When Si2COS [#9] is calculated with MACE-MPA-0 (machine-learned potential), the formation energy is -0.87 eV/atom.
When ordered MgS0.5Se0.5 [#160] is calculated with PW91 (remark: doubtful: it includes the strain energy of another functional's geometry), the formation energy is -1.37 eV/atom.
When a 2D sheet of Na2ReIBr5 is calculated with DFT-r2SCAN (remark: doubtful: it includes the strain energy of another functional's geometry), the formation energy is -1.11 eV/atom.
When a 2D sheet of SnPtS4 [#12] (layer number N = 1) is calculated with PET-MAD-S 1.6+D3(BJ) (machine-learned potential), the formation energy is -0.48 eV/atom.
We ran PET-OMat-S (machine-learned potential) on Pt9GaSn2 [#164] and found that its formation energy is -0.40 eV/atom.
When a 2D sheet of MoReSe4 [#8] (layer number N = 1) is calculated with PBE+D3(BJ), the formation energy is -0.30 eV/atom.
When TiWCN [P3m1] is calculated with DFT-r2SCAN (remark: doubtful: it includes the strain energy of another functional's geometry), the formation energy is -0.80 eV/atom.
When KLiZnS2 [#119] is calculated with MS2 (remark: doubtful: it includes the strain energy of another functional's geometry), the formation energy is -1.19 eV/atom.
When a 2D sheet of TaWS4 [#8] (layer number N = 1) is calculated with PET-OMat-S (machine-learned potential) (remark: doubtful: it includes the strain energy of another functional's geometry), the formation energy is -0.94 eV/atom.
When Pb3S2Se [#71] is calculated with r2SCAN+rVV10, the formation energy is -0.71 eV/atom.
We ran r2SCAN+rVV10 on ordered MoS1.5Se0.5 [#11] and found that its formation energy is -0.98 eV/atom.
When hexagonal WSi2 [P6222] is calculated with PW91 (remark: doubtful: it includes the strain energy of another functional's geometry), the formation energy is -0.22 eV/atom. Experimentally, WSi2 (tetragonal, I4/mmm) has a formation enthalpy of -91.5 kJ/mol.
We ran PW91 on ordered Ge0.7Sn0.1Si0.2 [#44] (remark: doubtful: it includes the strain energy of another functional's geometry) and found that its formation energy is 0.06 eV/atom.
When Sr2TiPbO6 [#99] is calculated with DFT-PBE, the formation energy is -2.38 eV/atom.
When YScN2 [#123] is calculated with DFT-PBE, the formation energy is -1.74 eV/atom.
We ran r2SCAN+rVV10 on GeSb2SeTe3 [#160] (remark: doubtful: it includes the strain energy of another functional's geometry) and found that its formation energy is -0.11 eV/atom.
When 3R-ZrCl2 is calculated with PET-OMat-S+D3(BJ) (machine-learned potential), the formation energy is -1.96 eV/atom. When ZrCl2 (phase not stated) is measured, the formation enthalpy is -502 kJ/mol (298.15 K).
When ordered SrSe0.75S0.25 [#221] is calculated with DFT-r2SCAN, the formation energy is -2.39 eV/atom.
We ran SevenNet-0 (machine-learned potential) on Cs2Ni3Se4 [Fmmm] and found that its formation energy is -0.66 eV/atom.
When SrSO3 [#11] is calculated with MACE-MPA-0 (machine-learned potential), the formation energy is -2.33 eV/atom. In experiments on SrSO3 (phase not stated), the formation enthalpy is -1177 kJ/mol (298 K).
When PtNiAg2Al6 [#8] is calculated with DFT (LDA), the formation energy is -0.46 eV/atom.
We ran DFT-PBEsol on CaMg2 [#194] and found that its formation energy is -0.12 eV/atom. In experiments on it, the formation enthalpy is -39.4 kJ/mol (by acid solution calorimetry).
We ran rev-vdW-DF2 on VCo3 [#139] (remark: doubtful: it includes the strain energy of another functional's geometry) and found that its formation energy is -0.15 eV/atom.
When Al2NP [#156] is calculated with MACE-MPA-0 (machine-learned potential), the formation energy is -0.80 eV/atom.
When ordered TaAs0.5P0.5 [#44] is calculated with DFT-r2SCAN (remark: doubtful: it includes the strain energy of another functional's geometry), the formation energy is -0.81 eV/atom.
When CoNiPtSi6 [#44] is calculated with DFT-PBE (remark: doubtful: it includes the strain energy of another functional's geometry), the formation energy is -0.43 eV/atom.
We ran SevenNet-l3i5 (machine-learned potential) on Ru2FeSn [Fm-3m] and found that its formation energy is 0.03 eV/atom.
We ran DFT-PBEsol on ordered Mg0.5Zn0.5F2 [#113] and found that its formation energy is -3.03 eV/atom.
When ordered Sc0.5Al0.5N [#8] is calculated with optB86b-vdW (remark: doubtful: it includes the strain energy of another functional's geometry), the formation energy is -1.72 eV/atom.
We ran MACE-MPA-0 (machine-learned potential) on a 2D sheet of Mo4ReS10 [#8] (layer number N = 1) (remark: doubtful: it includes the strain energy of another functional's geometry) and found that its formation energy is -0.76 eV/atom.
When ordered K2Se1.5S1.5 [#1] is calculated with DFT-PBE (remark: doubtful: it includes the strain energy of another functional's geometry), the formation energy is -0.77 eV/atom.
We ran MACE-MPA-0 (machine-learned potential) on NiCuIn [#156] and found that its formation energy is 0.05 eV/atom.